Computed values

According to PBE+D3, a free-standing 2D crystal of H2ZnO2 (+0.5% in-plane biaxial strain) has a conduction band minimum below the vacuum level of 1.18 eV.

According to r²SCAN, ordered PbGe0.25Sn0.75 in Cm, no. 8 has a volume of 36.9 Å³/atom.

At the MACE-MPA-0+D3(BJ) (machine-learned potential) level, ordered Sn0.5Ge0.5O2 in Pmn21, no. 31 (under uniaxial strain of +1% in the [100] direction) shows a volume of 11.0 Å³/atom.

At the r²SCAN level, Cd2Zn3S4Se in R3m shows a static dielectric constant of 9.1.

At the PET-MAD-S 1.6 (machine-learned potential) level, nickel disilicide (NiSi2) in Fm-3m, no. 225 (at a pressure of 8 GPa) shows a volume of 12.4 Å³/atom. In the lab, NiSi2 (Fm-3m) at ambient pressure shows a volume of 13.17 Å³/atom (diffraction).

At the GGA-PBE level, TaTi in Cmmm, no. 65 (under uniaxial strain of +2.4% in the [100] direction) shows a volume of 17.7 Å³/atom.

At the AM05 level, Pb3Ba in Pm-3m, no. 221 (remark: doubtful) shows a density of electronic states g(E) within roughly 0.2 eV on either side of the Fermi level of 0.354 states/eV per atom and a Fermi-surface average of vF of 4.549 10⁵ m/s.

According to GGA-PBEsol, NbLaC2 in P4/mmm, no. 123 has a volume of 14.5 Å³/atom.

According to GGA-PBE, Sn2Cu3Ni3 in Amm2, no. 38 (-1.2% biaxial strain parallel to (100)) has a density of electronic states g(E) within roughly 0.2 eV on either side of the Fermi level of 0.547 states/eV per atom, a strain energy per atom of 2.833 meV/atom and a half-trace of the in-plane stress tensor (compression negative) of -2.634 GPa.

At the r²SCAN level, ordered W0.5Mo0.5N in Pmm2, no. 25 (-3% biaxial strain parallel to (100)) (remark: doubtful: the k-mesh, or the interpolation on it, may be too coarse) shows a density of electronic states g(E) within roughly 0.2 eV on either side of the Fermi level of 0.495 states/eV per atom.

According to PBEsol+D3, ordered Ga0.5Al0.5N in P3m1, no. 156 has a calculated smallest direct gap of 2.939 eV.

According to r²SCAN, PbSiGe2 in Pmm2 has a density of electronic states g(E) within roughly 0.2 eV on either side of the Fermi level of 0.045 states/eV per atom.

At the GGA-PBEsol level, Mn2MoSi in Fm-3m, no. 225 shows a density of electronic states g(E) within roughly 0.2 eV on either side of the Fermi level of 0.479 states/eV per atom, a Fermi-surface average of vF of 2.306 10⁵ m/s, a G_VRH of 127.7 GPa, a Young's modulus E in the Hill approximation of 333.3 GPa, an elastic stiffness constant C11 of 454.0 GPa and an elastic stiffness constant C12 of 200.4 GPa.

At the rSCAN level, NbTaTiN3 in Imm2, no. 44 (+2.4% biaxial strain parallel to (010)) shows a density of electronic states g(E) within roughly 0.2 eV on either side of the Fermi level of 0.322 states/eV per atom.

At the PBE0@PBE level, TaPb2InO6 in P4/mmm, no. 123 (at a pressure of 12 GPa) shows a calculated band gap of 3.67 eV.

According to DFT-LDA, a sheet of BSb (+2% biaxial strain in its plane) has an E_vac − E_VBM of 4.80 eV.

According to r²SCAN, Co4GeSi3 in R3 (+1% biaxial strain in the (0001) plane, other dimensions held) has a strain energy per atom of 3.458 meV/atom and a half-trace of the in-plane stress tensor (compression negative) of 5.045 GPa.

At the GGA-PBE level, InSc2N3 in P-3m1, no. 164 (at a pressure of 1.5 GPa) shows a lattice parameter a of 3.247 angstrom, a c of 7.848 angstrom, a ρ of 5.720 g/cm^3, a mean nearest-neighbour (NN) spacing of 2.267 angstrom, a shortest N–neighbor distance in the first coordination shell of 2.249 angstrom and a longest N–X distance (X = first-shell neighbor) of 2.330 angstrom.

According to GGA-PBE, NbTaO5 in Pm, no. 6 (+1.2% biaxial strain parallel to (010)) has a calculated smallest direct gap of 2.609 eV.

At the PET-OMAD-S (machine-learned potential) level, InTl4AlSb6 in Cm shows a heat of formation of 0.09 eV per atom.

According to r2SCAN+rVV10, BiCuBr2I2 in P2/m, no. 10 (at a pressure of 3 GPa) has a conduction-band effective mass of 0.40 mₑ.

At the GGA-PBE level, Ge5Si9 in Cm, no. 8 (shear strain of +3.6% between the [001] and [010] directions) shows a hole effective mass (harmonic mean over directions) of 0.171 mₑ, a strain energy per atom of 5.612 meV/atom and a σ_shear of 2.338 GPa.

At the GGA-PBE level, SiZrO4 in I-4m2, no. 119 ((001)-plane biaxial strain: -3.6%, cell clamped out of plane) (remark: without LO-TO splitting) shows a maximum zone-center phonon frequency (no LO-TO splitting) of 855 cm^-1. As measured, unstrained SiZrO4 (zircon, tetragonal, I41/amd) has a highest zone-centre phonon of 1008 cm⁻¹ (Raman spectroscopy).

At the WC level, a free-standing 2D crystal of As6SSe4Te4 (remark: doubtful) shows a conduction band minimum below the vacuum level of 4.47 eV.